Simulation summary

- K₃Ba₃VAs₄ (potassium barium vanadium arsenide) (P6₃mc): DFT-r2SCAN largest site-resolved magnetic moment 1.82 μ_B, saturation magnetic polarisation J_s 0.06 T, E(lowest non-FM order) − E(FM) 4 meV per magnetic atom
- HfVGe (hafnium vanadium germanide) (P4/nmm): DFT-r2SCAN net magnetic moment μ 0.00 μ_B/atom
- Au₃I₂Cl (Cmme): DFT-HSE06 calculated band gap 2.36 eV
- Ca₂ZnGe (calcium zinc germanide) (P2₁/m): BEEF-vdW net magnetic moment μ 0.00 μ_B/atom
- Cs₂Mn₂AsN (P4mm): DFT-r2SCAN calculated density 4.14 g cm⁻³, atomisation energy per atom 2.98 eV atom⁻¹, D(E_F) 0.539 per eV per atom
- NaLuW₂O₈ (sodium lutetium tungsten oxide) (I4̄m2): DFT-HSE06 calculated band gap 5.60 eV
- NiPd₂F₆ (nickel palladium fluoride) (P312): r2SCAN+U net magnetic moment μ 0.22 μ_B/atom
- intermetallic Ta₃Al₂ (P4/mbm): DFT-r2SCAN net magnetic moment μ 0.00 μ_B/atom
- ZrCl₃ (zirconium chloride) (P1̄): r2SCAN+rVV10 ΔE_f -2.09 eV atom⁻¹ [experiment: ZrCl3 (phase not stated): formation enthalpy -1.851 eV/atom (298 K)]
- Co3Rh4In (Im-3m): DFT-r2SCAN calculated band gap 0.00 eV
- NiMnSe₂ (nickel manganese selenide) (Pmc2₁): r2SCAN+rVV10 ΔE_f -0.53 eV atom⁻¹
- CeLuPaO₆ (cerium lutetium protactinium oxide) (Imm2): r2SCAN+U elastic shear modulus 86 GPa, Young's modulus 228 GPa
- MgIn2Po4 (I-4): r2SCAN+rVV10 ΔE_f -0.41 eV atom⁻¹
- C₂H₄O₃Se (P1̄): r2SCAN+D4 mean atomic volume 10.2 Å³/atom
- AuCd (P31m): DFT-r2SCAN ΔE_f -0.21 eV atom⁻¹ [experiment: AuCd (Pm-3m): formation enthalpy -37.8 kJ/mol, or -0.196 eV/atom]
- SrV₂O₆ (strontium vanadium oxide) (C2/c): DFT-r2SCAN bulk modulus B_0 29 GPa
- TlGd₄O₄Br (P4₂/mmc): DFT-r2SCAN net magnetic moment μ 0.11 μ_B/atom
- Cs₄K₃PdP₂ (cesium potassium palladium phosphide) (Cmcm): DFT-r2SCAN calculated band gap 0.00 eV
- Pb₂CuMoO₆ (lead copper molybdenum oxide) (P1̄): DFT-r2SCAN ΔE_f -1.53 eV atom⁻¹
- KMn₂Zn₂As₃ (potassium manganese zinc arsenide) (P4mm): DFT-HSE06 largest site-resolved magnetic moment 4.24 μ_B, saturation magnetic polarisation J_s 0.00 T, E(lowest non-FM order) − E(FM) -293 meV per magnetic atom
- Sr₉FeO₁₀ (strontium iron oxide) (Pmmm): r2SCAN+U calculated density 5.02 g cm⁻³, formation energy ΔE_cp relative to the most competing phases 12 meV per atom
- Rb₂S₂ (rubidium sulfide) (Immm): HSEsol calculated lowest direct bandgap 2.95 eV, calculated density 2.71 g cm⁻³, formation energy ΔE_cp relative to the most competing phases 6 meV per atom [experiment: Rb2S2 (phase not stated): density 2.79 g/cm³]
- CoFe₄AlO₈ (cobalt iron aluminum oxide) (R3m): r2SCAN+U largest site-resolved magnetic moment 3.99 μ_B, saturation magnetic polarisation J_s 0.63 T, E(lowest non-FM order) − E(FM) -83 meV per magnetic atom
- intermetallic LiIrPtGa₄ (P4/mmm): DFT-r2SCAN ΔE_f -0.57 eV atom⁻¹
- AgCuO₂ (silver copper oxide) (C2/m): DFT-HSE06 calculated lowest direct bandgap 1.88 eV, calculated density 6.40 g cm⁻³
- Ba₂GaTaO₆ (barium gallium tantalum oxide) (Fm3̄m), window: 450 900: DFT-r2SCAN frequency of the strongest IR mode between 450 and 900 cm⁻¹ 545 cm⁻¹, IR intensity of the strongest mode between 450 and 900 cm⁻¹ 1897 km/mol per formula unit, ΣI_IR/V (450–900 cm⁻¹) 14.48 km/mol per Å³, strongest IR line intensity at 450–900 cm⁻¹ normalized to the sum over the entire spectrum 17 %, maximum phonon frequency ω_max at the Gamma point (no NAC) 789 cm⁻¹
- alpha-MnTe (P6₃/mmc): DFT-PBE largest site-resolved magnetic moment 4.05 μ_B, saturation magnetic polarisation J_s 0.00 T, spin polarization ratio at the Fermi energy (absolute value) 0.0 %, E(lowest non-FM order) − E(FM) -150 meV per magnetic atom [experiment: ordered moment 5 μB (NiAs type, for Mn)]
- K2PtP2 (Cmcm): DFT-PBE net magnetic moment μ 0.00 μ_B/atom
- Sr₃Fe₃O₈ (strontium iron oxide) (Cm): DFT-r2SCAN largest site-resolved magnetic moment 3.63 μ_B, saturation magnetic polarisation J_s 0.27 T, E(lowest non-FM order) − E(FM) -224 meV per magnetic atom
- CsTlF3 (Fm-3m): DFT-r2SCAN mean atomic volume 21.9 Å³/atom
- Ca2GaSi (Amm2): DFT-r2SCAN calculated density 2.96 g cm⁻³, formation energy ΔE_cp relative to the most competing phases -18 meV per atom, atomisation energy per atom 3.52 eV atom⁻¹, D(E_F) 0.28 per eV per atom
- LiLuO2 (I41/amd), compare: structure: PBE against the same structure PBE energy above the lower-lying structure in the trial's report 7 meV per atom